Within HSE06, tantalum-site indium in M'-yttrium orthotantalate (P2/c) (substitution level 1/4) is found to have a calculated widest gap in the density of states around E_F of 3.697 eV, a calculated HOMO-LUMO energy gap ΔE_HL of 1.872 eV, a net magnetic moment of the simulation cell (spin only) of 2 Bohr magnetons and a largest on-site spin moment of 0.668 Bohr magnetons. In the lab, YTaO4 (P2/c) shows an optical gap of 5.1 eV (at an unstated temperature, from absorption and luminescence, on a powder).
Hf substituting for Zr in ScZrRh2 (Fm-3m) (1 in 8) was studied in PBEsol, where its energy of substitution equals -0.17 eV.
Within r²SCAN, the (010) face of ordered Cd0.2Hg0.8Se0.2Te0.8 (Imm2) (slab thickness = 9.1 Å) is found to have a VBM depth below vacuum of 5.25 eV.
A film, in (110) orientation, of MgRu2Al3 (roughly 9 angstroms thick, using the ordered phase's crystallographic axes) was studied in rMS-RPBEl, where its E_vac − E_F equals 4.27 eV.
The (11-20) surface of CoPt2Cu (R3m) (8.0 Å film) was studied in AM05, where its net spin moment equals 0.60 μ_B/atom.
A neutral scandium-site vacancy in Sc4TiAl3 (P4/mmm) (relative to the pure elements, supercell of 32 atoms) was studied in PET-OMat-S (machine-learned potential), where its E_f equals 1.99 eV.
Within TASK, the (10-10) surface of Sc3Ru2NiSn3 (P-62m) (19.2 Å film) is found to have a calculated band gap E_g of 0.00 eV.
The (100) surface of PdAu2Sn6 (C2/m) (20.2 Å film) was studied in vdW-DF-cx, where its E_vac − E_F equals 4.18 eV.